First-principles data

Calculations on the (101) surface of ZrO2 in P42/nmc (8.8 Å film) with r²SCAN+D3(BJ) yield a CBM depth below vacuum of 2.87 eV. In experiments on ZrO2 (phase not stated), the electron affinity is 2.5 eV.

Calculations on orthorhombic Pt3PdSi2 in C222, no. 21 with PBE yield a DOS near E_F (about ±0.4 eV) of 0.319 states/eV per atom.

With r²SCAN+rVV10, we obtain for a bismuth-for-magnesium substitution (site 1 of 2) in tetragonal Mg3Zn2O5 in I4/mmm, no. 139 (1-in-15 replacement) a computed width of the largest electronic gap close to E_F of 2.183 eV and a computed HOMO-LUMO gap of 0.000 eV.

Calculations on a sheet of HfZrPt2Se8 with PBE0@PBE yield a computed energy band gap of 2.17 eV.

With r²SCAN+SOC, we obtain for rhombohedral AuInSn in R-3m, no. 166 a DOS near E_F (about ±0.2 eV) of 0.333 states/eV per atom.

With PET-OMAD-S (machine-learned potential), we obtain for the (110) fluorite-type Al2Cu surface (10.1 Å thin film) an E_surf of 1.42 J/m².

With revPBE, we obtain for a neutral gallium self-interstitial in trigonal In5GaP6 in P3m1, no. 156 (pure-element reservoirs, 36-atom supercell) (remark: doubtful: it includes the strain energy of another functional's geometry) a formation energy E_f of 2.42 eV.

Calculations on the (110) zinc-blende indium monophosphide surface in F-43m, no. 216 (22.8 Å thin film) with Vashishta (force field) yield an E_surf of 0.60 J/m². Experiment gives the (110) surface of InP (F-43m) a surface energy of 0.86 J/m² ((110) face, fracture surface energy).

Calculations on the (11-20) rhombohedral Si3C surface in R3m, no. 160 (3.4 Å thin film) with PBEsol yield a computed minimum direct energy gap of 1.029 eV.

With PBE, we obtain for a neutral vacant arsenic site (site 2 of 5) in monoclinic GaAl5PAs5 in Pm, no. 6 (pure-element reservoirs, 24-atom supercell) a formation energy E_f of 3.77 eV.

With PBEsol, we obtain for the (010) orthorhombic copper germanium selenide surface (11.9 Å thin film) (remark: doubtful: it includes the strain energy of another functional's geometry) an E_surf of 0.32 J/m².

Calculations on antifluorite dilithium selenide in Fm-3m, no. 225 with r²SCAN yield a cell volume per atom of 17.9 Å3/atom. Experiment gives it a volume of 18.05 Å³/atom (diffraction).

Calculations on a neutral Na vacancy in NaBiS2 in R-3m (28-atom cell) with LDA (remark: doubtful) yield a total magnetization of the cell of 0.000 Bohr magnetons and a highest spin moment of any atom of 0.000 Bohr magnetons.

Calculations on tetragonal K2PdH4 in I4/mmm, no. 139 with PBEsol yield an average ε_∞ of 2.952, a long-wavelength index of refraction (isotropic average) of 1.718 and a Δn (n_e − n_o) of -0.064.

Calculations on a niobium-for-zirconium substitution in FeB-type zirconium monosilicide (25% Nb doping, -0.75% biaxial strain in the (010) plane) with PBE yield a unit-cell edge length a of 6.965 Å, a length of lattice vector b of 3.753 Å, a cell length c of 5.282 Å, an avg. dopant–NN distance (7 neighbors) of 2.741 Å and a relative change in mean atomic volume of -1.808 %.

Calculations on orthorhombic Sn2SiGeO8 in Pmmm, no. 47 with LDA yield a directionally averaged hole effective mass (harmonic mean) of 1.667 m₀.

With PBE, we obtain for the (100) tetragonal PdAg3 surface in I4/mmm, no. 139 (10.3 Å thin film) an average nearest-neighbor distance of 2.841 Å, a film thickness (nucleus to nucleus) of 8.253 Å and a minimum interatomic distance of 2.801 Å.

With PBE, we obtain for Mg substituting for Ga (3-fold site) in GaAlNAs in P3m1 (12.5% Mg) a unit-cell edge length a of 3.591 Å, a cell length c of 12.11 Å, an avg. dopant–NN distance (3 neighbors) of 2.216 Å and a relative change in mean atomic volume of 0.018 %.

Calculations on a neutral H interstitial in Ge2SiC in Pmn21 (32-atom cell, from the pure elements) with LDA (remark: doubtful: it includes the strain energy of another functional's geometry) yield a formation energy E_f of 0.08 eV.

With PET-OMat-S (machine-learned potential), we obtain for a neutral Se vacancy in MnSe in P-3m1 (36-atom cell, Se-rich) a formation energy E_f of 2.71 eV.

Calculations on a phosphorus-for-silicon substitution (next to 4 Sn) in trigonal Sn2GeSi in P3m1, no. 156 (1-in-8 replacement) with PBEsol yield a DOS near E_F (about ±0.4 eV) of 0.216 states/eV per atom.

Calculations on a sheet of BN in Fmm2 (3 layers) with TPSS yield a computed minimum direct energy gap of 4.314 eV. When BN (hexagonal (layered), P63/mmc) is measured, the smallest direct gap is 6.42 eV (film, 300 K, photocurrent excitation spectroscopy).

With r²SCAN0, we obtain for GeSi2N4 in Pm a computed energy band gap of 6.55 eV.

With PBE, we obtain for the (110) B1 columbium carbide surface (6.3 Å thin film) (remark: doubtful) a DOS near E_F (about ±0.2 eV) of 0.488 states/eV per atom.

With HSE06@PBE, we obtain for beta-anhydrous magnesium chloride in P-3m1, no. 164 a computed energy band gap of 6.85 eV. In experiments on MgCl2 (R-3m), the band gap is 9.2 eV.

With PBEsol, we obtain for a neutral vacant indium site (site 2 of 4) in triclinic In7P5As2 in P1, no. 1 (28-atom host supercell) an average outward movement of the atoms coordinating the defect site of -0.394 Å and a greatest distance moved by any host atom of 0.550 Å.

With PBEsol, we obtain for Ti substituting for In (next to 4 As) in In2GaPAs2 in Imm2 (1 in 10) (remark: doubtful: the moment doesn't fit the electron count, so bands are partly filled on this k-mesh) a computed width of the largest electronic gap close to E_F of 0.450 eV and a computed HOMO-LUMO gap of 0.000 eV.

With PBE+D3(BJ), we obtain for In2Ga2SSe3 in P3m1 (under -0.5% of biaxial strain in the (0001) plane) a unit-cell edge length a of 3.822 Å and a cell length c of 16.32 Å.

Calculations on the (001) tetragonal Fe4Co surface in I4/mmm, no. 139 (14.1 Å thin film) with PBEsol (remark: doubtful) yield a spin polarization ratio near the Fermi energy of -44.60 %.

With SCAN, we obtain for a (010) slab of SrCaH4 (thickness: approx. 14 Å, indexing: ordered cell, substitution: Br for outermost H) a CBM depth below vacuum of 2.52 eV.

Calculations on a neutral tellurium antisite on the tungsten site (next to 6 Te) in monoclinic W2Mo2S3Te5 in Pm, no. 6 (pure-element reservoirs, 24-atom supercell) with vdW-DF-cx (remark: doubtful: it includes the strain energy of another functional's geometry) yield a formation energy E_f of 2.78 eV.

With PBEsol, we obtain for the (11-20) rhombohedral RbSmTe2 surface in R-3m, no. 166 (4.6 Å thin film) a WF of 4.64 eV.